Simulation summary

Q: What does LDA give for AlMgNS in No. 123?
A: The formation energy per atom is -0.8 eV atom⁻¹.

Q: What does SOGGA give for LaAu2Cd2 in I4/mmm?
A: The calculated band gap is 0.0 eV.

Task: estimate the PBEsol result for Al2BGaSb4 in No. 38.
Answer: formation energy per atom 0.1 eV atom⁻¹

Q: What does MACE-MPA-0 (machine-learned potential) give for As2Ba3O8 in No. 166?
A: The cell volume per atom is 16 Å3/atom.
In experiments on it, the volume is 15.63 Å³/atom (diffraction).

Q: What does r2SCAN+D3(BJ) give for NO2ScTi in No. 24?
A: The electron effective mass m* is 0.72 m_e.

Q: What does r2SCAN give for AlN in P42/mnm?
A: The cell length a is 5.282 Å, the length of lattice vector c is 3.098 Å, the theoretical density is 3.150 g/cm^3 and the mean nearest-neighbour distance is 1.862 Å.
In the lab, AlN (phase not stated) shows a density of 3.26 g/cm³ (298 K, hexagonal).

Q: What does HSE06 give for Hf2N2Ti in No. 166 (+2.25% shear strain between [0001] and [1-100])?
A: The calculated band gap is 0.0 eV.

Task: estimate the LDA result for ordered Cs0.5Rb1.5S in No. 115.
Answer: hole conductivity effective mass (directional harmonic mean) 2.165 m_e

Task: estimate the PBEsol result for Cl3CsSn in No. 140 (remark: doubtful).
Answer: ⟨ε_∞⟩ 5.361 and n_avg (long-wavelength limit, mean over directions) 2.315

Task: estimate the SevenNet-l3i5 (machine-learned potential) result for AsAuCa in No. 186.
Answer: elastic stiffness c44 16.67 GPa, ν_VRH 0.333, longitudinal acoustic velocity (polycrystalline average) 3.189 km/s, v_t (polycrystal) 1.596 km/s and θ_D from elastic constants 187.8 K

Task: estimate the HSE06 result for ordered Mg0.8Hg0.2O in No. 12.
Answer: calculated minimum direct band gap 3.489 eV

Task: estimate the TASK result for O7Sc3Ta in No. 20.
Answer: hole conductivity effective mass (directional harmonic mean) 1.985 m_e